Within PET-MAD-S 1.6 (machine-learned potential), ordered Si1.5Ge0.5C3 (No. 8) is found to have a volume per atom of 10.1 Å³/atom.

Within DFT (PBEsol), InGa2P3 (No. 119) (+1.5% (001) biaxial strain) is found to have a volume per atom of 22.1 Å³/atom.

MnNi7 (Fm-3m) (-2.25% biaxial strain in the (001) plane) was studied in PBEsol+SOC, where its density of electronic states g(E) within roughly 0.2 eV on either side of the Fermi level equals 1.256 states/eV per atom, its maximum local spin moment equals 3.170 μ_B and its largest absolute orbital contribution to an atom's magnetic moment equals 0.061 μ_B.

PbZn4Te2Se3 (No. 8) was studied in PET-MAD-S 1.6 (machine-learned potential), where its VRH shear modulus G equals 15.99 GPa, its Young's modulus (Voigt–Reuss–Hill average) equals 42.58 GPa, its Poisson's ratio (Voigt–Reuss–Hill average) equals 0.332, its longitudinal wave speed cL in a polycrystal equals 3.299 km s⁻¹, its S-wave velocity of the polycrystalline material equals 1.655 km s⁻¹ and its elastic Debye temperature θD equals 183.5 K.

As measured, Mg2Y (P63/mmc) has a volume of 25.65 Å³/atom (diffraction). Mg2Y (P6/mmm) was studied in MACE-MPA-0 (machine-learned potential), where its volume per atom equals 26.6 Å³/atom.

Ga2GeSe (No. 122) was studied in DFT (r2SCAN), where its density equals 5.086 g/cm³, its average nearest-neighbor distance equals 2.456 Å, its cell parameter a equals 5.729 Å, its unit-cell parameter c equals 11.58 Å and its average distance from the Se site to its 4 nearest neighbors equals 2.563 Å.

Measurements on NaBeAs (P63/mmc) find a volume of 18.85 Å³/atom (diffraction). Within MS0, NaBeAs (No. 194) is found to have a volume per atom of 18.6 Å³/atom.

Within DFT (PBEsol), V2W3C2N3 (P-6m2) (remark: doubtful) is found to have a phonon contribution to the c-axis resistivity at 300 K of 152.4 μΩ cm.

Within DFT (PBEsol), LaHTeS (No. 6) is found to have an average high-frequency dielectric constant of 7.531 and a zero-frequency electronic refractive index (directional average) of 2.744.

Experimentally, GeO2 (P42/mnm) has an electronic permittivity of 4.4 (along c). Experimentally, GeO2 (amorphous) has a refractive index of 1.607 (at 589 nm). α-PbO2-type GeO2 was studied in AM05, where its average high-frequency dielectric constant equals 4.345 and its zero-frequency electronic refractive index (directional average) equals 2.084.

Within DFT (r2SCAN), Ba4ZnIn (No. 123) is found to have an unscreened plasma energy averaged over polarisation directions of 2.905 eV, an in-plane Drude plasma frequency of 3.241 eV, a c-axis unscreened plasma energy of 2.076 eV, a product of resistivity and electron mean free path, averaged over directions of 27.76 10⁻¹⁶ Ω m², a basal-plane ρλ of 22.41 10⁻¹⁶ Ω m² and a c-axis resistivity scaling figure of merit (ρ0λ) of 53.14 10⁻¹⁶ Ω m².

NaAg3TiSe4 (No. 215) was studied in evGW0@r²SCAN, where its calculated bandgap equals 2.20 eV.

Within hybrid DFT (HSE06), Ce2O2Se (No. 164) is found to have a net magnetization of 0.40 Bohr magnetons per atom.

When InSb (F-43m) is measured, the thermal conductivity is 18 W/(m K) (1e+17 carriers per cm³, 273 K, n-type). InSb-I (under 2 GPa) was studied in DFT (r2SCAN), where its lattice thermal conductivity at 300 K, averaged over x, y and z equals 17.11 W/m-K and its directionally averaged lattice thermal conductivity at 300 K without isotope scattering equals 17.26 W/m-K.

NiCuAg2 (C2/m) was studied in DFT (r2SCAN), where its net magnetization equals 0.12 Bohr magnetons per atom.

PbGe4Si (No. 156) was studied in hybrid DFT (HSE06), where its calculated bandgap equals 0.00 eV.